DFT results

| compound | symmetry | system | experiment | method | coherence fraction κC/κL at room temperature (MLIP, BTE) [%] | relative contribution of four-phonon processes to the scattering of heat-carrying modes at room temperature, from the Boltzmann transport equation with a machine-learned potential [%] | phonon mean free path at which the normalized cumulative κL reaches 0.5 (BTE with an MLFF, T = 300 K) [nm] | phonon thermal conductivity along a at room temperature from the BTE with MLIP force constants [W/(m K)] | bb component of the lattice thermal conductivity tensor at room temperature (BTE with MLIP force constants) [W/(m K)] | lattice contribution to the c-axis thermal conductivity at room temperature from Boltzmann transport theory with a machine learning potential (MLP) [W/(m K)] |
|---|---|---|---|---|---|---|---|---|---|---|
| ZnSiN2 | I-42d, No. 122 | temperature: 300, grain: 20 | - | Boltzmann equation in PET-MAD, on a structure that the potential relaxed and DFT didn't | 0.42 | 3.7 | 441.6 | 51.84 | 51.84 | 52.67 |
| LiTaSe2 | P6_3/mmc, No. 194 | temperature: 300 | - | Boltzmann equation in PET-MAD, on a structure that the potential relaxed and DFT didn't | 1.40 | 11.4 | 28.5 | 10.93 | 10.93 | 3.29 |
| LaZnSbO | P4/nmm, No. 129 | temperature: 300 | - | Boltzmann equation in PET-MAD, on a structure that the potential relaxed and DFT didn't | 4.08 | 15.3 | 12.8 | 3.79 | 3.79 | 1.30 |
| LaY3W2O12 | P2_1/c, No. 14 | temperature: 300 | - | Boltzmann equation in PET-MAD, on a structure that the potential relaxed and DFT didn't | 27.00 | 2.0 | 18.7 | 2.39 | 2.02 | 2.59 |
| Ba3Sr2Co2N4 | Pccn, No. 56 | temperature: 300 | - | Boltzmann equation in PET-OMat, on a structure that the potential relaxed and DFT didn't | 21.72 | 15.4 | 25.8 | 1.14 | 1.12 | 1.30 |
| MgZnTe3 | Pnma, No. 62 | temperature: 300 | - | Boltzmann equation in PET-MAD, on a structure that the potential relaxed and DFT didn't | 6.86 | 7.1 | 28.0 | 2.03 | 1.74 | 1.53 |
| LiSrAs | P-6m2 | temperature: 300, grain: 50 | - | Boltzmann equation in PET-MAD, on a structure that the potential relaxed and DFT didn't | 1.08 | 27.8 | 15.9 | 4.12 | 4.12 | 4.70 |
| La3AsO3 | C2/c, No. 15 | temperature: 300 | - | Boltzmann equation in PET-MAD, on a structure that the potential relaxed and DFT didn't | 9.48 | 5.1 | 37.5 | 2.83 | 5.73 | 6.17 |
| ZnIn2S4 | Fd-3m | temperature: 300 | - | Boltzmann equation in PET-MAD, on a structure that the potential relaxed and DFT didn't | 5.00 | 8.0 | 121.8 | 6.69 | 6.69 | 6.69 |
| SnVBO4 | Pnma | temperature: 300 | - | Boltzmann equation in PET-OMat, on a structure that the potential relaxed and DFT didn't | 6.44 | 6.9 | 56.8 | 4.74 | 5.95 | 4.75 |
| Na3Au5S4 | Ccc2, No. 37 | temperature: 300 | - | Boltzmann equation in PET-MAD, on a structure that the potential relaxed and DFT didn't | 31.00 | 17.0 | 13.3 | 0.65 | 0.68 | 0.39 |
| CaMgMo3O8 | P6_3mc, No. 186 | temperature: 300 | - | Boltzmann equation in PET-MAD, on a structure that the potential relaxed and DFT didn't | 6.00 | 5.0 | 22.6 | 7.43 | 7.43 | 3.53 |
| CdZnW2N4 | P-3m1, No. 164 | temperature: 300 | - | Boltzmann equation in PET-MAD, on a structure that the potential relaxed and DFT didn't | 0.77 | 10.5 | 34.4 | 35.61 | 35.61 | 2.95 |
| half-Heusler YNiSb | - | temperature: 300 | thermal conductivity = 2.3 W/(m K) (300 K, lattice part) | Boltzmann equation in PET-MAD, on a structure that the potential relaxed and DFT didn't | 1.61 | 7.8 | 20.0 | 6.93 | 6.93 | 6.93 |
| CsCuMg2Te3 | P4_2/mmc, No. 131 | temperature: 300 | - | Boltzmann equation in PET-MAD, on a structure that the potential relaxed and DFT didn't | 14.29 | 16.8 | 8.3 | 0.81 | 0.81 | 0.91 |
| Cs2InAlTe4 | C2/c, No. 15 | temperature: 300 | - | Boltzmann equation in PET-MAD, on a structure that the potential relaxed and DFT didn't | 34.31 | 12.5 | 22.6 | 0.33 | 0.31 | 0.21 |
| NaNb2Co2BiSb2 | P3m1 | temperature: 300 | - | Boltzmann equation in PET-MAD, on a structure that the potential relaxed and DFT didn't | 4.00 | 6.0 | 25.8 | 4.38 | 4.38 | 0.61 |
| NaYF4 | I4_1/amd, No. 141 | temperature: 300 | - | Boltzmann equation in PET-MAD, on a structure that the potential relaxed and DFT didn't | 19.28 | 10.0 | 8.0 | 3.26 | 3.26 | 3.19 |
| VO2 | Pnma, No. 62 | temperature: 300 | VO2 (P21/c): thermal conductivity = 3.5 W/(m K) (polycrystal, 99% dense, 295 K, laser flash) | Boltzmann equation in PET-OMat, on a structure that the potential relaxed and DFT didn't | 3.98 | 5.0 | 36.6 | 8.00 | 9.25 | 15.62 |
| CuAlTe2 | I-42d | temperature: 300 | thermal conductivity = 0.0325 W/(cm K) (chalcopyrite) | Boltzmann equation in PET-MAD, on a structure that the potential relaxed and DFT didn't | 1.15 | 18.5 | 202.2 | 10.70 | 10.70 | 10.76 |
| Fe2Ga5Al | P2_1, No. 4 | temperature: 300 | - | Boltzmann equation in PET-MAD, on a structure that the potential relaxed and DFT didn't | 5.30 | 5.3 | 49.6 | 4.10 | 4.18 | 3.78 |
| Sc2O3 | Pbcn, No. 60 | temperature: 300 | Sc2O3 (Ia-3): thermal conductivity = 16.5 W/(m K) (single crystal); Sc2O3 (bixbyite, Ia-3): thermal conductivity = 16.5 W/(m K) (303 K, undoped) | Boltzmann equation in PET-MAD, on a structure that the potential relaxed and DFT didn't | 8.00 | 3.0 | 29.7 | 10.03 | 10.25 | 8.45 |
| InGaTe3Se2 | P1, No. 1 | temperature: 300 | - | Boltzmann equation in PET-MAD, on a structure that the potential relaxed and DFT didn't | 2.26 | 10.9 | 44.9 | 1.90 | 1.95 | 2.65 |
| CsBaIn2P3O12 | P213 | temperature: 300 | - | Boltzmann equation in PET-MAD, on a structure that the potential relaxed and DFT didn't | 53.16 | 18.0 | 21.0 | 0.93 | 0.93 | 0.93 |